Q: What does MACE-MPA-0 (machine-learned potential) give for In4SbPBi2 (#82) (+3% biaxial strain parallel to (001))?
A: The mean atomic volume is 35.6 Å³ per atom.

Task: estimate the HISS result for ZnPtMg2 (#194).
Answer: mean atomic volume 17.8 Å³ per atom

Q: What does GFN1-xTB (tight binding) give for Al3P2As (#119)?
A: The mean atomic volume is 21.5 Å³ per atom.

Q: What does r2SCAN+D3(BJ) give for WMo3Se8 (P-6m2) (-1.5% uniaxial strain along [11-20])?
A: The mean atomic volume is 20.3 Å³ per atom.

Task: estimate the SOGGA result for ZnYMgCa (#99).
Answer: mean atomic volume 25.4 Å³ per atom

Q: What does HSE06 give for PtCoSi (#216)?
A: The mean atomic volume is 13.4 Å³ per atom.

Task: estimate the CHGNet 0.3.0 (machine-learned potential) result for α-PbO2-type SnO2 (Pbcn) (+1.6% biaxial strain in the (001) plane).
Answer: mean atomic volume 12.6 Å³ per atom
When unstrained SnO2 (P42/mnm) is measured, the volume is 11.91 Å³/atom (diffraction).

Q: What does r2SCAN+SOC give for TlAgSe (P4/nmm)?
A: The mean atomic volume is 25.7 Å³ per atom.
In experiments on TlAgSe (Pnma), the volume is 25.11 Å³/atom (diffraction).

Q: What does CAM-B3LYP+SOC give for Ag2KPO4 (#121)?
A: The mean atomic volume is 14.8 Å³ per atom.

Q: What does PBEsol give for SnZnO3 (#38)?
A: The mean atomic volume is 16.6 Å³ per atom.

Task: estimate the rMS-RPBEl result for HfSi2 (#180).
Answer: mean atomic volume 16.0 Å³ per atom
When HfSi2 (Cmcm) is measured, the volume is 16.23 Å³/atom (diffraction).

Task: estimate the MACE-MPA-0+D3(BJ) (machine-learned potential) result for Zn4S3Te (#121).
Answer: mean atomic volume 21.5 Å³ per atom

Task: estimate the PBEsol result for BaSr3Sn2Te6 (Cm).
Answer: mean atomic volume 35.6 Å³ per atom

Q: What does HSE06 give for YCuGa5 (P4/mmm)?
A: The mean atomic volume is 18.1 Å³ per atom.

Q: What does PET-OMat-S (machine-learned potential) give for Al2GaScN4 (#65) (-1% biaxial strain parallel to (100))?
A: The mean atomic volume is 9.5 Å³ per atom.

Task: estimate the N12 result for MoZr2N (C2/m).
Answer: mean atomic volume 16.3 Å³ per atom

Q: What does HSE06 give for GeSi6C (#160)?
A: The mean atomic volume is 18.0 Å³ per atom.

Q: What does r2SCAN give for CdCu2SiSe4 (#121)?
A: The mean atomic volume is 22.4 Å³ per atom.

Q: What does HSE12s give for IrRuMnNb (#216) (-0.5% biaxial strain parallel to (111))?
A: The mean atomic volume is 14.9 Å³ per atom.

Task: estimate the EAM (force field) result for Pd3Pt2 (#139) (+1% biaxial strain parallel to (110)).
Answer: mean atomic volume 14.8 Å³ per atom

Task: estimate the LAK result for Ta5Sc (#189).
Answer: mean atomic volume 20.1 Å³ per atom

Q: What does mBEEF give for In2PN (P-4m2)?
A: The mean atomic volume is 20.3 Å³ per atom.

Task: estimate the PBEsol result for MgZn4Se3Te2 (R3m) (-2% biaxial strain in the (0001) plane).
Answer: mean atomic volume 24.7 Å³ per atom

Task: estimate the BEEF-vdW result for Pb3SeTe2 (#71) (+2% biaxial strain parallel to (001)).
Answer: mean atomic volume 35.6 Å³ per atom